[r²SCAN] BCu2PmS4 (space group P3121), (01-13) slab (remark: perhaps lowered by a distortion): surface energy γ = 0.67 J/m^2
[r²SCAN] CuPS (space group Pnma), (010) slab: surface energy γ = 0.56 J/m^2
[r²SCAN, from the Fermi surface] InS2Ta (space group P63/mmc): mean plasma energy ħω_p from r²SCAN = 2.98 eV
[r²SCAN] Ba4O3 (space group R-3m): intrinsic London penetration depth = 98 nm, intrinsic coherence length ξ_0 (r²SCAN, SOC-corrected where applicable) = 3207 nm, λ⟨ω²⟩ (r2SCAN, with any SOC correction) = 129 meV², r2SCAN logarithmically averaged phonon energy ħω_log, with the spin-orbit coupling correction if any = 8.8 meV
[r²SCAN] AsBHf2 (space group P63/mmc), (10-11) slab: surface energy γ = 2.00 J/m^2
[r²SCAN+U] CuGeO3 (space group P21/c): incompressibility = 181 GPa; vs experiment: CuGeO3 (Pmma): bulk modulus 40 GPa (energy-dispersive synchrotron X-ray diffraction)
[r²SCAN+rVV10] LiIn4P3TeS (space group Imm2), temperature: 300: lattice thermal conductivity along the c axis at 300 K (BTE, r2SCAN) = 3.61 W m⁻¹ K⁻¹
[rev-vdW-DF2] As2Cl2Zn (space group P2/m): density = 3.74 g/cm³, energy above the lowest-energy combination of other phases = 37 meV atom⁻¹